Compound  Space group  Method  RI  Optical anisotropy Δn  measured
Lu2NiMnO6  No. 14  HSE06, on the structure from r2SCAN+U, of the electrons alone, at long wavelengths  2.302  0.060  -
Si2ON2  Cmc21  r2SCAN, of the electrons alone, at long wavelengths  1.790  0.104  refractive index = 1.855 (at 589 nm, middle principal value)
mullite-type Al5O6(BO3)  -  B3LYP, of the electrons alone, at long wavelengths  1.588  0.023  -
La2W2O9  No. 14  r2SCAN, of the electrons alone, at long wavelengths  2.168  0.122  -
HfVO4  No. 13  HSE06, on the structure from r2SCAN+U, of the electrons alone, at long wavelengths  2.315  0.149  -
Ag2CdSiSeS3  No. 8  r2SCAN, of the electrons alone, at long wavelengths  2.491  0.069  -
SrV3O7  Pmmn  HSE06, on the structure from r2SCAN+U, of the electrons alone, at long wavelengths  1.870  0.035  -
Li4Co3Sn3Nb2O16  No. 8  HSE06, on the structure from r2SCAN+U, of the electrons alone, at long wavelengths  1.981  0.059  -